Calculated properties

Rb4HgP2 (R-3m)
functional: r2SCAN
mass density: 3.561 g/cm^3
mean distance to the closest neighbouring atom: 3.003 Å
a-axis lattice constant: 5.926 Å
c: 27.80 Å
average distance from the Rb site to its first coordination shell: 3.797 Å

YAg (Cmcm, no. 63)
functional: HSE12s
polycrystalline shear wave velocity: 1.568 km/s
Debye temperature derived from elastic moduli: 179.7 K

MnPt2 (Pnma, no. 62)
functional: SevenNet-l3i5 (machine-learned potential)
mean atomic volume: 15.1 Å³/atom

NaCl-type tin monosulfide
functional: PBEsol
mean atomic volume: 23.6 Å³/atom
experiment: volume = 24.39 Å³/atom (diffraction)